Cu5 Ge1 Sc6 in Immm
functional: r2SCAN
bulk modulus B0: 95 GPa

Ti4NiBi2 in I4/mcm
functional: r2SCAN
bulk modulus B0: 89 GPa

ThTi2O6 in C2/m
functional: r²SCAN+U
bulk modulus B0: 161 GPa

Li2 Mg1 Se4 Sn1 in I-4
functional: r²SCAN+rVV10
bulk modulus B0: 35 GPa

SrPdIn4 in Cmcm
functional: r²SCAN+rVV10
bulk modulus B0: 60 GPa

Ge2 Se1 Te1 in R-3m
functional: r2SCAN
bulk modulus B0: 57 GPa
experiment: Ge2 Se1 Te1 (alloy, R3m): bulk modulus 43 GPa (synchrotron powder XRD in a diamond anvil cell)

Hf2TiN in C2221
functional: r2SCAN
bulk modulus B0: 162 GPa

Bi8 Cr1 Ga15 P8 in C2
functional: r²SCAN+rVV10
bulk modulus B0: 61 GPa